At the PBEsol level, MnAu2 (space group I4/mmm) (remark: doubtful: it relaxed to a cell whose proportions differ from the given one's by over 8%) shows a volume per atom of 16.0 Å³/atom. At the r²SCAN level, CaMgSi (space group #216) shows a volume per atom of 25.5 Å³/atom. Experimentally, CaMgSi (Pnma) has a volume of 22.93 Å³/atom (296 K, diffraction). At the SevenNet-l3i5 (machine-learned potential) level, Y2ZnIn (space group #123) shows a volume per atom of 25.0 Å³/atom. At the PBEsol level, Be2Zn3S4Se (space group #119) shows a volume per atom of 17.7 Å³/atom.